Computed values

| formula | method | average volume per atom [Å^3/atom] | lab value |
|---|---|---|---|
| orthorhombic barium indate | GGA-PBEsol | 17 | volume = 16.97 Å³/atom (diffraction) |